DFT results

formula & symmetry & system & theory & result & experimental value \\
\hline
Mn$_2$PI & P$\bar{3}$m1 & transition: Néel & PBE force theorem, mean field & Néel point from molecular-field theory with force-theorem exchange constants 855 K & - \\
PdCl$_2$ & C2/m & - & HSE06+D3 & calculated band gap 2.34 eV & - \\
LiCoSO$_3$F$_3$ & P$\bar{1}$ & element: Li & r²SCAN+U & avg. E$_{bind}$ of Li in the lattice 5.13 eV per atom; average potential vs. Li metal for complete Li removal 5.13 V; ΔV/V$_0$ on Li insertion (V$_0$ = volume of the Li-free host) 4.7 %; E$_{hull}$ of the fully Li-depleted phase (that phase excluded from the hull) 52 meV per atom; mean Li extraction potential from full to zero Li content 5.13 V & - \\
Li2ZnSiS4 & Pc & - & PET-MAD, harmonic (on a structure that the potential relaxed and DFT didn't) & wavenumber of the lowest-lying q = 0 optical phonon computed with an ML potential (negative for an unstable mode) 74 cm⁻¹; MLIP highest zone-center phonon frequency without the non-analytical correction 526 cm⁻¹; lowest vibrational wavenumber among modes that double the unit cell (machine-learned force field, negative when imaginary) 60 cm⁻¹; frequency of the most unstable phonon mode with a machine-learned interatomic potential (negative, or 0 if all modes are stable) 0 cm⁻¹; highest phonon wavenumber calculated with a machine-learning force field 548 cm⁻¹; ⟨ω$_{ph}$⟩ (ML potential) 274 cm⁻¹ & - \\
MgFe$_2$F$_6$ & C2/m & - & r²SCAN+U & mean atomic volume 11.8 Å3/atom & - \\
Li$_2$CoSiO$_4$ & Pc & - & r²SCAN+U & formation energy from the elements -2.45 eV per atom & - \\
Ba$_3$Lu$_4$O$_9$ & R32 & - & r2SCAN meta-GGA & formation energy from the elements -3.48 eV per atom & - \\
Sc3Be3Si2B & P-62m & - & DFT (PBE) & formation energy from the elements -0.38 eV per atom & - \\
Ba1 Hf1 O8 Rb2 Si2 & P$\bar{3}$m1, No. 164 & - & HISS & band gap calculated with HISS 6.74 eV; calculated E$_g$^dir − E$_g$ (HISS) 0.18 eV & - \\
Sc$_3$Os$_2$B & Fd$\bar{3}$m & - & r2SCAN meta-GGA & formation energy from the elements -0.19 eV per atom & - \\
YPt & Pm$\bar{3}$m & - & r2SCAN meta-GGA & crystal density 11.17 g/cc; cohesive energy E$_c$ 6.18 eV per atom; density of states at the Fermi level 0.50 per eV per atom & - \\
anti-Ruddlesden-Popper Na$_4$OI$_2$ & - & - & HSE06 hybrid DFT & calculated band gap 3.74 eV & - \\
Fe2B7 & C2/m & - & r2SCAN meta-GGA & formation energy from the elements -0.10 eV per atom & - \\
Ac$_2$BeSiO$_6$ & Fm$\bar{3}$m & - & r2SCAN meta-GGA & net magnetic moment μ 0.00 μB per atom & - \\
Ge$_3$Te$_2$Se & P3m1 & - & DFT (PBE) & formation energy from the elements -0.13 eV per atom & - \\
BaThO$_3$ & R$\bar{3}$c & - & r2SCAN meta-GGA & mean atomic volume 18.4 Å3/atom & BaThO3 (Pm-3m): volume 17.98 Å³/atom (diffraction) \\
NaBi$_3$O$_4$(IO$_3$)$_2$ & P1 & - & DFT (PBE) & mean atomic volume 17.7 Å3/atom & - \\
Li$_4$Fe$_5$MoO$_{10}$ & P$\bar{1}$ & - & HSE06 hybrid DFT & E$_g$^HSE06 1.13 eV & - \\
ScTaO$_4$ & I4$_1$/a & - & DFT (PBE) & formation energy from the elements -3.11 eV per atom & - \\
Li$_4$CrMn$_2$P$_3$ & C2/m & transition: Néel & r²SCAN linear response & spin-wave velocity (linear response) 44.4 km/s & - \\
Na$_2$LiVH$_6$ & P2$_1$/c & - & r2SCAN meta-GGA & net magnetic moment μ 0.00 μB per atom & - \\
CuMnWS$_4$ & P$\bar{4}$2c & - & r2SCAN meta-GGA & crystal density 4.24 g/cc; E$_{compound}$ − E$_{competing}$ phases 177 meV per atom; cohesive energy E$_c$ 4.46 eV per atom & - \\
V2FeP3 & R-3c & - & r2SCAN meta-GGA & formation energy from the elements -0.63 eV per atom & - \\
ThAlSi & P$\bar{6}$m2 & - & r2SCAN meta-GGA & crystal density 7.29 g/cc; cohesive energy E$_c$ 5.32 eV per atom; density of states at the Fermi level 0.952 per eV per atom & - \\
HfSeS & R3m & - & r2SCAN meta-GGA & crystal density 6.25 g/cc; E$_{compound}$ − E$_{competing}$ phases 5 meV per atom; cohesive energy E$_c$ 5.62 eV per atom & - \\
SrCu$_2$S$_2$ & P$\bar{3}$m1 & - & HSE06 hybrid DFT & calculated band gap 2.17 eV & - \\
CsBS$_2$ & I4/mcm & NSP calculation & r2SCAN meta-GGA & formation energy from the elements -0.98 eV per atom & - \\
Na$_5$AuAs$_2$ & P6$_3$/mmc & - & r²SCAN+rVV10 & net magnetic moment μ 0.00 μB per atom & - \\
NH$_4$SnI$_5$ & P$\bar{4}$2m & - & r2SCAN meta-GGA & crystal density 3.06 g/cc; E$_{compound}$ − E$_{competing}$ phases 50 meV per atom; cohesive energy E$_c$ 2.56 eV per atom & - \\
Mn$_2$As$_2$O$_5$ & C2 & - & r²SCAN+U & largest atom-resolved magnetic moment 4.04 Bohr magnetons; saturation magnetisation μ_0M_s 0.00 T; min(E$_{non}$-FM) − E$_{FM}$ -52 meV per magnetic atom & - \\
BaSe$_{11}$O$_{23}$ & Pm & - & r²SCAN+rVV10 & formation energy from the elements -0.92 eV per atom & - \\
CrVWO$_6$ & P4$_2$nm & - & r²SCAN+U & net magnetic moment μ 0.00 μB per atom & - \\